First-principles data

We ran DFT-PBE on a (110) film of Mg2Si (about 11 Å thick) and found that its calculated direct band gap is 0.428 eV.

We ran DFT-PBE on MnCuZn2 (P4/mmm) and found that its bulk modulus B is 111 GPa.

When CdSnI2Br2 (C2/m, monoclinic) is calculated with GLLB-SC, the mh* (harmonic average over directions) is 1.038 m0.

We ran DFT-PBEsol on the (11-20) surface of Ga3P2As (P3m1) (7.8 Å film) and found that its E_surf is 0.8 J/m².

When the magnesium cadmium zinc telluride MgCd2ZnTe4 (I-4, tetragonal) is calculated with PBE+D3(BJ), the mean atomic volume is 33 Å^3/atom.

When a (10-10)-oriented surface of EuIn2Bi2 intermetallic (P-3m1, trigonal) (13.9 Å film) is calculated with DFT-r2SCAN, the vacuum work function is 4.0 eV.

We ran DFT-r2SCAN on barium tritelluride (BaTe3) (P-42_1m, tetragonal) and found that its calculated band gap Eg is 1.1 eV.

We ran vdW-DF-C09 on neutral antisite Sn on the Si sublattice in ordered Sn0.75Si0.25C (P-43m, cubic) (32-atom cell, from the pure elements) (remark: doubtful: it includes the strain energy of another functional's geometry) and found that its defect formation energy is 2.4 eV.

We ran DFT-PBEsol on Al2NP (R3m, rhombohedral) and found that its elastic stiffness c44 is 47.77 GPa, its νH is 0.325, its theoretical Vickers hardness (Hv, empirical model) is 6.520 GPa, its aggregate compressional wave velocity VP is 7.800 km s⁻¹, its shear sound speed (polycrystalline) is 3.973 km s⁻¹ and its elastic Debye temperature θD is 537.2 K.

We ran DFT-PBEsol on a (11-20)-oriented slab of AgAl3 intermetallic (about 10 Å thick, with Mg for the outermost Ag) and found that its vacuum work function is 3.8 eV.

When MgCd3O4 (Pm) is calculated with mBJ, the average electron effective mass is 0.34 m0.

We ran DFT-PBEsol on an Ag atom occupying a Pd lattice site in pyrite-type palladium diselenide (1 in 8) and found that its substitution energy is 0.7 eV.

We ran DFT-PBE on a neutral Ti vacancy in titanium cobalt nickel silicide Ti2CoNiSi8 (Cmmm, orthorhombic) (24-atom cell, from the pure elements) and found that its defect formation energy is 3.9 eV.

When a (001)-oriented surface of MnP-type molybdenum monoarsenide (Pnma, orthorhombic) (12.8 Å film) is calculated with PW91, the electronic DOS in a window of about ±0.2 eV centered on the Fermi energy is 0.760 states/eV per atom.

When TaNbAsP (Imm2) is calculated with PW91, the electronic DOS in a window of about ±0.4 eV centered on the Fermi energy is 0.242 states/eV per atom.

When ordered Ta0.8Nb0.2C (C2/m, monoclinic) is calculated with DFT-PBE, the electronic DOS in a window of about ±0.2 eV centered on the Fermi energy is 0.330 states/eV per atom, the Voigt–Reuss–Hill shear modulus is 214.9 GPa and the VRH Young's modulus is 526.6 GPa.

We ran DFT-PBEsol on MgZnSiO4 (I212121) and found that its D_calc is 3.815 g/cm3, its average distance from each atom to its closest neighbor is 1.737 angstrom, its cell parameter a is 6.508 angstrom, its length of lattice vector b is 6.814 angstrom, its c-axis length is 7.136 angstrom and its average distance from Mg to its 4 nearest neighbors is 1.972 angstrom.

When a (100)-oriented surface of Ga3As2Sb (I-4m2, tetragonal) (4.1 Å film) is calculated with DFT-PBE, the ionization potential (IP) is 4.8 eV.

When Pb3Sn3S5Se (Cm, monoclinic) is calculated with DFT-r2SCAN, the E_f is -0.6 eV atom⁻¹.

We ran DFT-r2SCAN on CdH2O2 (P-3m1) and found that its average electron effective mass is 0.33 m0.

We ran DFT-PBEsol on monoclinic indium tantalate and found that its Voigt–Reuss–Hill shear modulus is 71.01 GPa, its VRH Young's modulus is 188.3 GPa, its νH is 0.326, its aggregate compressional wave velocity VP is 5.776 km s⁻¹, its shear sound speed (polycrystalline) is 2.934 km s⁻¹ and its elastic Debye temperature θD is 426.8 K.

When the lutetium scandium tantalum oxide Lu2ScTaO7 (Ama2, orthorhombic) is calculated with WC (remark: doubtful: it includes the strain energy of another functional's geometry), the E_f is -3.6 eV atom⁻¹.

When a (0001)-oriented surface of dhcp aluminum (P6_3/mmc, hexagonal) (4.6 Å film) is calculated with DFT-r2SCAN, the average distance from each atom to its closest neighbor is 2.822 angstrom, the distance between the top and bottom atomic planes of the slab is 2.378 angstrom and the minimum distance between any two atoms is 2.822 angstrom.

We ran DFT (LDA) on Al substituting for In in InBP2 (R3m) (1 in 7) (remark: doubtful: it includes the strain energy of another functional's geometry) and found that its substitution energy is -1.5 eV.

When a (111)-oriented surface of vacancy-ordered double perovskite rubidium hexabromostannate (Fm-3m, cubic) (6.4 Å film) is calculated with DFT-PBE, the CBM depth below vacuum is 4.7 eV.

When the (100) surface of MgZnF4 (Cmmm) (13.4 Å film) is calculated with PET-MAD-S 1.6+D3(BJ) (machine-learned potential), the E_surf is 0.7 J/m².

We ran DFT-PBEsol on the barium tantalum niobium oxide Ba5Ta2Nb2O15 (P-3m1, trigonal) and found that its average electron effective mass is 0.83 m0.

We ran PBE+D3(BJ) on a sheet of 4H-SnSe2 (P63mc) (1 layer) and found that its CBM depth below vacuum is 5.2 eV. As measured, SnSe2 (P-3m1) has an electron affinity of 5.18 eV (n-type).

When a (10-10)-oriented surface of indium vanadium carbide InVC2 (P6_3mc, hexagonal) (5.9 Å film) is calculated with optB88-vdW, the ionization potential (IP) is 4.9 eV.

We ran DFT-r2SCAN on chalcopyrite silver indium telluride and found that its calculated band gap Eg is 0.5 eV. As measured, it has a band gap of 1.0 eV (bulk).

When sulvanite-type Cu3TaSe4 (P-43m) is calculated with DFT-PBE, the D_calc is 6.044 g/cm3, the average distance from each atom to its closest neighbor is 2.466 angstrom, the cell parameter a is 5.738 angstrom and the average distance from Se to its 4 nearest neighbors is 2.473 angstrom. Experiment gives it a = 5.661 Å (single crystal, 298 K, single-crystal X-ray diffraction).

When a Sb substitutional in silicon (Si) (R-3m, rhombohedral) (under -2.4% of biaxial strain in the (111) plane, 1 in 32) is calculated with DFT-PBE, the calculated HOMO-LUMO gap is 0.000 eV.